First-principles data

MnPtAg2 in P4/mmm, at 2.5 GPa by DFT-r2SCAN → net magnetic moment 1.19 μB/atom
Cd$_2$TaN$_3$ (cadmium tantalum nitride) in C2/m by SevenNet-0 (machine-learned potential) → shear modulus (Hill average) 24.03 GPa, Young's modulus (Hill average) 67.29 GPa, Poisson's ratio (Hill average) 0.400, longitudinal speed of sound in a polycrystal 3.886 km/s, transverse speed of sound in a polycrystal 1.585 km/s, elastic Debye temperature 227.4 K
Sc$_2$In$_2$Al$_3$N$_7$ (scandium indium aluminum nitride) in Cm, -1.6% uniaxial strain along [010] by CHGNet 0.3.0+D3(BJ) (machine-learned potential) → volume 10.5 Å³/atom
Mg2SbAs3 in Cmc21, at 2 GPa by DFT-PBEsol → hole mass (harmonic mean over directions) 0.256 m_e
SrMg$_5$P$_4$ (strontium magnesium phosphide) in P$\bar{3}$m1, +0.75% shear strain between [11-20] and [0001] by HSE03 → computed smallest direct gap 2.467 eV
Zn$_3$BeHg$_2$Mg$_2$S$_8$ in Pm by DFT-HSE06 → computed band gap 2.07 eV
Al$_4$SrBaO$_4$Se$_4$ in C222 by DFT-HSE06 → volume 22.8 Å³/atom
V$_6$Zn$_2$N (vanadium zinc nitride) in P4/mmm by optB86b-vdW → computed band gap 0.00 eV
chalcopyrite AlAgSe$_2$, +0.5% uniaxial strain along [001] by DFT-r2SCAN → volume 24.6 Å³/atom; vs experiment: unstrained AlAgSe2 (I-42d): volume 23.83 Å³/atom (diffraction)
Na2AuGaF6 in C2/m, -0.5% biaxial strain in the (100) plane by DFT-HSE06 → computed band gap 4.50 eV
Mn$_2$Fe$_3$Pt$_2$Ni$_3$ intermetallic in P4/mmm by PBEsol+SOC (remark: doubtful) → net magnetic moment 0.46 μB/atom
Pd$_3$Au$_2$Al intermetallic in Cmmm, -2% biaxial strain in the (001) plane by DFT-r2SCAN → density of states within about 0.4 eV of the Fermi level 0.288 states/eV per atom, energy relative to the unstrained cell 3.818 meV/atom, mean in-plane stress, positive in tension -1.974 GPa
NiPt intermetallic in Amm2, +1% uniaxial strain along [001] by DFT-r2SCAN → density of states within about 0.2 eV of the Fermi level 1.054 states/eV per atom, spin polarisation near the Fermi level -71.38 %, largest spin moment on one atom 0.976 μB, energy relative to the unstrained cell 0.451 meV/atom, uniaxial stress, positive in tension 1.471 GPa; vs experiment: unstrained Ni0.5Pt0.5 (alloy, Fm-3m): ordered moment 0.28 μB (for Ni, magnetic diffuse neutron scattering)
GaInAsSb in P4/mmm, at 1.5 GPa by optB88-vdW → computed band gap 0.00 eV
V2AlC MAX phase in P63/mmc by DFT (LDA) → density of states within about 0.2 eV of the Fermi level 0.567 states/eV per atom
PbB2F8 in P-3m1 by r2SCAN+rVV10 → hole mass (harmonic mean over directions) 2.501 m_e
K3In2Br5 in I4/mmm, -3.6% biaxial strain in the (100) plane, other dimensions held by PET-OMat-S (machine-learned potential) → energy relative to the unstrained cell 11.70 meV/atom, mean in-plane stress, positive in tension -1.486 GPa
Al$_3$P$_2$As in P3m1 by GW (G0W0@LDA) → computed smallest direct gap 2.894 eV
AlIn$_3$P$_2$Sb$_2$ in Cm by PET-MAD-S 1.6+D3(BJ) (machine-learned potential) → volume 28.1 Å³/atom
Sb$_2$SSe$_2$ in Cc by DFT-HSE06 → computed smallest direct gap 1.429 eV, hole mass (harmonic mean over directions) 0.729 m_e; vs experiment: Sb2SSe2 (alloy, Pnma): band gap 1.25 eV (nanostructure, optical absorption)
ramsdellite TiO2 in Pnma, -1.5% uniaxial strain along [010] by DFT-r2SCAN → volume 11.2 Å³/atom; vs experiment: unstrained TiO2 (Pnma): volume 11.43 Å³/atom (diffraction)
Cr$_6$SnSi (chromium tin silicide) in P$\bar{3}$ by SCAN+rVV10 → density of states within about 0.4 eV of the Fermi level 0.789 states/eV per atom
PbMoF6 in I4/m by LAK (remark: doubtful: it includes the strain energy of another functional's geometry) → formation energy -2.83 eV/atom
LiNaK$_4$B$_2$P$_4$ in Cm, at 2 GPa by DFT (LDA) → volume 22.3 Å³/atom